Computed values

[r2SCAN50] Ag2SiSe3 [P21/c], -3.6% uniaxial strain along [010], other dimensions held: theoretical energy gap = 4.41 eV
[revTPSS] orthorhombic BaNiO2 [Cmcm]: theoretical energy gap = 0.70 eV
[SCAN] monoclinic GaAlB2Sb4 [Cm]: theoretical energy gap = 0.25 eV
[r2SCAN+D3(BJ)] rhombohedral Y3N2 [R-3m]: theoretical energy gap = 0.00 eV
[revTPSS] oP10-iron tetraboride: theoretical energy gap = 0.00 eV [lab value: band gap = 0 eV (a metal, no gap)]
[r2SCAN meta-GGA] tetragonal Sc2O [P4/nmm]: theoretical energy gap = 0.00 eV
[DFT (PBEsol)] Sr2MgS3 [P-3m1], on the lattice of Ca2MgS3: theoretical energy gap = 1.90 eV
[r2SCAN+SOC] orthorhombic Ru2AuAl3 [Cmmm]: theoretical energy gap = 0.00 eV
[r2SCAN+rVV10] tetragonal CuPt [P4/mmm]: theoretical energy gap = 0.00 eV
[mBEEF] Rb2MgHgF6 [Fm-3m]: theoretical energy gap = 3.71 eV
[vdW-DF3-opt2] monoclinic K2NaN9 [C2/m]: theoretical energy gap = 4.11 eV
[DD-RSH-CAM] monoclinic CdZn2SeTeS [Cm]: theoretical energy gap = 1.85 eV
[HSE06 hybrid DFT] tetragonal Cs2CaMgAs2 [P-4m2]: theoretical energy gap = 1.86 eV
[DFT-LDA] Ga2At3 [I41/amd], -1.5% biaxial strain in the (110) plane: theoretical energy gap = 0.00 eV
[HSE12] trigonal Pb5ZnS6 [P-3m1], lattice fixed to that of Pb5CdS6: theoretical energy gap = 1.01 eV
[optPBE-vdW] WZrSi2 [P21/m]: theoretical energy gap = 0.00 eV
[B1WC] tetragonal Lu2CrO6 [I-42m], lattice fixed to that of Lu2MoO6: theoretical energy gap = 3.60 eV
[HSE06 hybrid DFT] AgLaO2 [R-3m]: theoretical energy gap = 4.21 eV
[HSE06 hybrid DFT] rhombohedral barium bismuth oxide (BaBiO3) [R3]: theoretical energy gap = 2.76 eV
[BLYP] cubic TiPdNiSi [F-43m]: theoretical energy gap = 0.00 eV
[DFT-LDA] tetragonal TiNb2Sn [P42/mmc]: theoretical energy gap = 0.00 eV
[DFT-LDA] rhombohedral cadmium carbodiimide (CdCN2) [R-3m]: theoretical energy gap = 2.17 eV
[DFT (PBEsol)] hexagonal Ti4InSiC2 [P-6m2]: theoretical energy gap = 0.00 eV
[HISS] YGe3 [Cmcm], +2.4% biaxial strain in the (010) plane: theoretical energy gap = 0.00 eV